Computed values

(110)-oriented cubic LiMgN surface [F-43m], 7.0 Å thin film | evGW0@r2SCAN | calculated band gap: 3.19 eV; vs observed: bulk LiMgN (alloy, Fm-3m): band gap 3.3 eV